First-principles data

crystal, space group, functional, volume [Å³ per atom], measured
C54 TiSi2, -, r2SCAN, 14, volume = 14.14 Å³/atom (diffraction)
TiBaAs2, P4/nmm, r2SCAN, 28, -
Ga6Zn2Rh7Co4Ge, P4/mmm, r2SCAN, 13, -
Ga2In3Cu3P2S6, Cm, r2SCAN+rVV10, 21, -
GaCu5O4, P-1, r2SCAN, 11, -
SrAs2O6, P6_3/mcm, r2SCAN+rVV10, 12, -
Hf5B2, Cmmm, r2SCAN, 17, -
W10O3N15, P3m1, HSE06, 10, -
TiCeGe2, Cmcm, r2SCAN, 22, -
NbFeB2, Pnma, PBEsol, 9, -
TiCuS2, Pm, r2SCAN+rVV10, 17, -
IrBiO3, Pn-3, r2SCAN+rVV10, 13, -
Pt4Ta3C, R-3, r2SCAN, 15, -
BiRh3S6, Pc, r2SCAN+rVV10, 19, -
BaNi2TiO6, P1, r2SCAN+U, 12, -
ZnMn2O4, I41/amd, r2SCAN+U, 11, volume = 10.80 Å³/atom (diffraction)